Computed values

Calculations on AlBNAs [#160] (-0.75% biaxial strain in the (10-10) plane) with DFT (PBEsol) (remark: doubtful: the gap is so narrow that the bands may be crossed or inverted) yield a calculated band gap of 0.08 eV.
With DFT-LDA, we obtain for MgBi2TiO6 [#146] an electron effective mass of 0.88 electron masses.
Calculations on GaB5N3P3 [P3m1] (at 3 GPa) with GFN1-xTB (tight binding) yield a density of states within about 0.4 eV of the Fermi level of 0.091 states/eV per atom.
Calculations on MgHg3S2Te2 [P3m1] with DFT (PBE) (remark: without LO-TO splitting) yield a highest zone-center phonon of 325 cm⁻¹.
Calculations on TiTa3Co8 [#115] with DFT (PBEsol) yield a density of 12.08 g/cm³, a mean distance to the nearest neighbour of 2.472 Å, a lattice constant a of 4.691 Å, a lattice constant c of 6.635 Å and a mean distance from the Ta site to its 16 nearest neighbours of 2.783 Å.
When Na2PdC2 (P-3m1) at ambient pressure is measured, the smallest direct gap is 2.09 eV (powder, diffuse reflectance). Calculations on Na2PdC2 [P-3m1] (at 5 GPa) with HSE06@PBE yield a calculated band gap of 1.38 eV.
With DFT (PBE), we obtain for Ta4WC5 [#87] (+4.5% uniaxial strain along [001]) a volume of 11.4 Å³ per atom.
Calculations on Li8HfO6 [#148] (+3.6% biaxial strain in the (0001) plane, other dimensions held) with HSE06@PBE yield a calculated smallest direct gap of 6.749 eV.
With PET-OMat-S (machine-learned potential), we obtain for AlBAsSb [Pmm2] a volume of 21.3 Å³ per atom.
Calculations on Hf2Nb3 [#69] (-0.75% biaxial strain in the (100) plane) with DFT (PBEsol) yield a volume of 19.0 Å³ per atom.
With DFT (r2SCAN), we obtain for ScIn2GaO6 [#146] (remark: doubtful) a hole mass (harmonic mean over directions) of 1.673 m_e.
Calculations on Al2PAs [#160] with DFT (PBEsol) yield a hole mass (harmonic mean over directions) of 0.270 m_e.
Calculations on CaTlNiO4 [#19] with DFT (r2SCAN) yield a largest spin moment on one atom of 1.890 μB.
Experimentally, AlN (P63mc) has a volume of 10.43 Å³/atom (diffraction). Calculations on layered hexagonal aluminum nitride with PET-OMat-S (machine-learned potential) yield a volume of 9.9 Å³ per atom.
Calculations on a 2D sheet of manganese phosphorus trisulfide (on the lattice of MnPSe3) with LDA (VWN) yield a largest spin moment on one atom of 3.901 μB.
Calculations on TiNbC2 [#166] (+3.6% shear strain between [1-100] and [11-20]) with LAK yield a calculated band gap of 0.00 eV.